First-principles data

Task: estimate the r2SCAN result for cubic MgCdIn4Se8 in F-43m.
Answer: m_e* 0.09 mₑ

Task: estimate the r2SCAN result for γ-nickel.
Answer: bulk modulus B 220 GPa
In experiments on it, the bulk modulus is 186 GPa.

Task: estimate the PET-OMat-S (machine-learned potential) result for orthorhombic Au2Cu2In3Sn in Pmm2 ((010) in-plane biaxial strain of +1%).
Answer: volume 20.4 Å3/atom

Q: What does PW91 give for hexagonal Ta3FeS6 in P6322 (spin-restricted) (remark: doubtful: it includes the strain energy of another functional's geometry)?
A: The energy relative to the ferromagnetically initialized state is 19.89 meV per Fe atom.

Q: What does PET-OMat-S (machine-learned potential) give for orthorhombic ZrGeO4 (zirconium germanate) in Cmmm (lattice parameters set to TiGeO4 values) (remark: without LO-TO splitting)?
A: The highest Γ-point phonon frequency is 889 cm^-1.
In experiments on unstrained ZrGeO4 (I41/a), the highest zone-centre phonon is 802 cm⁻¹ (powder, Raman spectroscopy).

Q: What does PBEsol give for SnGe2SiO8 in Imm2 (-1.5% biaxial strain in the (100) plane)?
A: The volume is 9.5 Å3/atom.

Task: estimate the PET-MAD-S 1.6 (machine-learned potential) result for tetragonal RbGaCuP2 in P-4m2 (remark: without LO-TO splitting).
Answer: highest Γ-point phonon frequency 321 cm^-1

Q: What does PBE give for Li2TaNbO6 in R-3 (+3.6% biaxial strain in the (0001) plane, other dimensions held)?
A: The ⟨d_NN⟩ is 2.048 angstrom, the smallest first-neighbour distance of oxygen is 2.016 angstrom and the distance from O to its farthest first-shell neighbor is 2.173 angstrom.

Q: What does PBEsol+D3 give for trigonal In3GaS4 in P3m1 (lattice parameters set to In3GaSe4 values)?
A: The m_e* is 0.16 mₑ.

Q: What does PBE give for tetragonal PbSrGe2O6 in P4/mmm (lattice parameters set to BaSrGe2O6 values)?
A: The ⟨d_NN⟩ is 2.111 angstrom and the mean Pb-site bond distance (CN = 12) is 2.787 angstrom.

Q: What does r²SCAN+rVV10 give for Be3MgO4 in I-42m (remark: without LO-TO splitting)?
A: The highest Γ-point phonon frequency is 818 cm^-1.

Q: What does r²SCAN+rVV10 give for Nb2Mo2Se5Te3 in Pm?
A: The computed band gap E_g is 0.00 eV.

Task: estimate the r²SCAN+D3(BJ)-ATM result for B1 calcium selenide (remark: without LO-TO splitting).
Answer: highest Γ-point phonon frequency 186 cm^-1
As measured, it has a highest zone-centre phonon of 168 cm⁻¹ (single crystal, infrared reflection).

Q: What does PBEsol give for rhombohedral NiCO3 (nickel carbonate) in R-3c (shear strain of +1.5% between the [11-20] and [1-100] directions)?
A: The largest atomic spin magnetic moment is 1.509 μ_B, the E_strained − E_unstrained is 0.625 meV atom⁻¹ and the shear stress is 1.510 GPa.
Experimentally, NiCO3 (R-3c) has an ordered moment of 1.9 μB (for Ni, at 4.5 K, by neutron diffraction, on a powder).

Task: estimate the r2SCAN result for a sheet of MgAl2H8 (+1% biaxial strain in its plane).
Answer: electron affinity (EA) 2.88 eV

Task: estimate the HSE06 result for tetragonal Pb4SnS5 in I4/mmm.
Answer: computed band gap E_g 0.49 eV
Experiment gives Pb0.8Sn0.2S (alloy, Pnma) a band gap of 1.22 eV (295 K, diffuse reflectance).

Q: What does MACE-MPA-0 (machine-learned potential) give for tetragonal PdPtGe2 in P4mm?
A: The volume is 16.0 Å3/atom.

Task: estimate the GW (G0W0 from LDA) result for tetragonal zirconia (+1.6% uniaxial deformation along [100], cell otherwise fixed).
Answer: computed E_g^dir 5.731 eV
Experiment gives ZrO2 (tetragonal, P42/nmc) a smallest direct gap of 5.87 eV (film, nanostructure, 5 nm layers in Al2O3 nanolaminate, Al2O3 absorption subtracted, optical transmission and reflection).

Task: estimate the PET-OMat-S (machine-learned potential) result for Fe2Pt3Pd3 in P4mm (-1.5% biaxial strain in the (001) plane).
Answer: volume 14.6 Å3/atom

Task: estimate the PBEsol result for a sheet of HfNbS4.
Answer: WF 5.45 eV

Q: What does rev-vdW-DF2 give for monoclinic Ge4STe3 in Pm ((010) in-plane biaxial strain of +3%)?
A: The E_strained − E_unstrained is 9.692 meV atom⁻¹ and the average in-plane stress (tensile positive) is 1.893 GPa.

Q: What does MACE-MPA-0 (machine-learned potential) give for orthorhombic InLi3O2 in Cmme (remark: doubtful: it relaxed to a cell whose proportions differ from the given one's by over 8%)?
A: The ΔE_f is -1.30 eV per atom.

Task: estimate the AM05 result for cubic LaSnScTiO6 in F-43m (lattice parameters set to LaSnAlTiO6 values).
Answer: m_e* 0.74 mₑ

Q: What does PBEsol give for tetragonal Cs2LiInI6 in P4/mmm?
A: The volume is 41.0 Å3/atom.

Task: estimate the PBE result for rhombohedral Na2Nb2O3Se3 in R3 (lattice parameters set to Na2Nb2O3S3 values).
Answer: m_e* 0.68 mₑ

Q: What does LDA give for trigonal Ga2AlSb3 in P3m1?
A: The computed E_g^dir is 0.293 eV.

Q: What does r2SCAN give for monoclinic Fe3NiSb3As5 in Pm (remark: doubtful: the average over energy may be far from the value at the Fermi level itself, and can even change the other way)?
A: The DOS near E_F (about ±0.4 eV) is 0.354 states/eV per atom.

Task: estimate the PBE+D3(BJ) result for Ca3AsBiO7 in I4mm.
Answer: calculated density 4.922 g/cm3, ⟨d_NN⟩ 2.093 angstrom, lattice constant a 4.069 angstrom, cell length c 21.04 angstrom and mean Bi-site bond distance (CN = 6) 2.127 angstrom

Q: What does HSE06@PBE give for trigonal HfZr2S6 in P-3m1 (shear strain of +2.25% between the [1-100] and [11-20] directions)?
A: The computed band gap E_g is 1.82 eV.

Q: What does PBE give for rhombohedral Ca2TiSnO6 in R3m (lattice parameters set to Pb2TiSnO6 values)?
A: The ⟨d_NN⟩ is 2.068 angstrom.

Q: What does PET-MAD-S 1.6 (machine-learned potential) give for GaSc3O6 in R3?
A: The volume is 11.2 Å3/atom.

Task: estimate the PBE result for MoFePtNi in P4mm.
Answer: DOS near E_F (about ±0.2 eV) 0.830 states/eV per atom, ⟨v_F⟩ 3.169 10⁵ m/s, degree of spin polarisation around E_F -32.59 % and largest atomic spin magnetic moment 2.890 μ_B